Simulation summary

We ran PET-OMat-S (machine-learned potential) on Zr$_2$AgIn (P4mm, tetragonal) and found that its lowest ω$_{opt}$(Γ) (< 0 if imaginary) is 101.6 1/cm.
When Pt$_2$MnGa (Fm$\bar{3}$m, cubic) is calculated with r²SCAN (remark: doubtful: the cell is unstable against strain in DFT), the C$_{11}$ is 139.4 GPa, the C$_{12}$ is 210.3 GPa and the C$_{44}$ is 74.84 GPa.
We ran MACE-MPA-0 (machine-learned potential) on TiNbO$_4$ (I$\bar{4}$m2, tetragonal) and found that its mean atomic volume is 12.5 Å^3/atom.
In experiments on unstrained GaAs (F-43m), the highest zone-centre phonon is 269.1 cm⁻¹ (polycrystal, 295 K, micro-Raman). We ran vdW-DF-cx on cubic gallium monoarsenide (under uniaxial strain of +1% in the [111] direction) (remark: without LO-TO splitting) and found that its top zone-centre optical mode is 261 1/cm.
We ran r²SCAN on MgZnO$_2$ (P$\bar{3}$m1, trigonal) (under uniaxial strain of -1.2% in the [11$\bar{2}$0] direction) (remark: without LO-TO splitting) and found that its top zone-centre optical mode is 672 1/cm.
When H3AlS3 (P212121) is calculated with MACE-MPA-0 (machine-learned potential), the mean atomic volume is 14.1 Å^3/atom.
We ran GGA-PBEsol on NaCsGeH6 (F-43m) and found that its calculated energy band gap is 0.68 eV.
When GaAlNP (P3m1) is calculated with GGA-PBEsol, the formation enthalpy is -0.48 eV atom⁻¹.
As measured, Sr2MgMoO6 (I4/m) has a band gap of 2.7 eV (powder, diffuse reflectance). We ran HSEsol on cubic double perovskite strontium magnesium molybdenum oxide and found that its calculated energy band gap is 3.28 eV.
We ran GGA-PBE on SrHgO$_2$ (Pnma, orthorhombic) and found that its formation enthalpy is -1.51 eV atom⁻¹.
When TiCoSi (P$\bar{6}$2m, hexagonal) is calculated with PET-OMat-S (machine-learned potential), the mean atomic volume is 13.0 Å^3/atom.
We ran GGA-PBEsol on NaCl-type zirconium monoarsenide and found that its B$_0$ is 129 GPa.
When Cu$_6$Hg$_3$As$_4$S$_{12}$ (R3, rhombohedral) (uniaxial ε_[0001] = -3%, ε$_⊥$ = 0) is calculated with HSEsol, the calculated minimum direct band gap is 1.373 eV.
We ran GGA-PBE on Pb$_3$Zr$_2$TiO$_9$ (Amm2, orthorhombic) and found that its formation enthalpy is -2.43 eV atom⁻¹.
We ran CHGNet 0.3.0 (machine-learned potential) on spinel cadmium aluminum oxide and found that its polycrystalline P-wave velocity is 6.941 km s⁻¹, its shear sound speed (polycrystalline) is 3.279 km s⁻¹ and its elastic-constant Debye temperature T$_D$ is 496.2 K.
When orthorhombic nickel monogermanide (sheared by +1.12% between the [001] and [010] axes) is calculated with SevenNet-l3i5 (machine-learned potential), the energy difference ΔE with respect to the unstrained lattice is 0.241 meV atom⁻¹ and the shear stress component is 0.503 GPa.
We ran GGA-PBE on CdZnSnO$_4$ (Pmma, orthorhombic) ((001) in-plane biaxial strain of +0.8%) and found that its energy difference ΔE with respect to the unstrained lattice is 0.884 meV atom⁻¹ and its mean in-plane stress σ$_∥$ (positive = tensile) is 1.411 GPa.
When MnFe (P4/mmm) (on the lattice of MnGa) is calculated with GGA-PBE, the c-axis Drude plasma frequency is 5.192 eV, the direction-averaged ρλ is 6.739 10⁻¹⁶ Ω m² and the ρ$_{0λ}$ within the basal plane is 6.091 10⁻¹⁶ Ω m².
When TiTaRu$_2$ (P4/mmm, tetragonal) is calculated with r²SCAN, the average Fermi velocity is 3.278 10⁵ m/s.
When PdCoNi (I4mm) is calculated with GGA-PBEsol, the mean atomic volume is 12.0 Å^3/atom.
When Rb$_3$MoI$_6$ (Fm$\bar{3}$m, cubic) (P = 15 GPa) is calculated with r2SCAN+rVV10, the total magnetic moment per atom is 0.30 Bohr magnetons per atom.
We ran GGA-PBEsol on BaPO$_3$ (P2$_1$/c, monoclinic) (uniaxial ε_[100] = +3%, ε$_⊥$ = 0) and found that its average nearest-neighbor distance is 1.777 Å, its distance from barium to the closest atom in its first coordination shell is 2.708 Å and its largest Ba–ligand distance in the first coordination shell is 3.008 Å.
We ran GGA-PBE on Fe$_2$Co$_3$Pt$_3$ (P$\bar{4}$m2, tetragonal) ((001) in-plane biaxial strain of -0.8%) and found that its mean atomic volume is 13.0 Å^3/atom.
When a 2D form of PdNb$_2$Te$_6$ (-0.75% in-plane biaxial strain) is calculated with GGA-PBEsol, the electron work function is 4.60 eV.
When Ag$_2$Na$_2$Cl$_3$Br (Pmm2, orthorhombic) is calculated with GGA-PBE, the a-axis length is 4.066 Å, the unit-cell parameter b is 5.789 Å, the lattice constant c is 7.988 Å, the volumetric mass density is 3.956 g/cm3, the average nearest-neighbor distance is 2.808 Å and the distance from sodium to the closest atom in its first coordination shell is 2.778 Å.
When Hf$_2$Zr$_2$GeO$_{10}$ (R$\bar{3}$m, rhombohedral) is calculated with PBEsol0, the calculated minimum direct band gap is 4.641 eV.
When Co$_2$Pd$_2$SiGe (P3m1, trigonal) (in the unit cell of Co$_2$Ni$_2$SiGe) is calculated with LDA (VWN), the electronic density of states near the Fermi level (within about 0.2 eV) is 0.591 states/eV per atom.
When InGa$_7$PAs$_7$ (Cm, monoclinic) ((001) in-plane biaxial strain of +3%) is calculated with GGA-PBE, the largest P–ligand distance in the first coordination shell is 2.503 Å and the out-of-plane strain ε$_⊥$ for the (001) orientation is -1.757 %.
When GaBAsSb (P3m1) is calculated with MACE-MPA-0 (machine-learned potential) (remark: without LO-TO splitting), the top zone-centre optical mode is 486 1/cm.
We ran rSCAN on SrSi2-type barium silicide (remark: doubtful: it includes the strain energy of another functional's geometry) and found that its ΔE relative to Pnma is 17.82 meV atom⁻¹.
When ZrTi$_6$PtSi$_8$ (Pm, monoclinic) (P = 2.5 GPa) is calculated with GGA-PBEsol, the electronic density of states near the Fermi level (within about 0.4 eV) is 0.504 states/eV per atom.
When IrNiGe$_2$ (Pmc2$_1$, orthorhombic) is calculated with DFT-LDA, the electronic density of states near the Fermi level (within about 0.2 eV) is 0.309 states/eV per atom.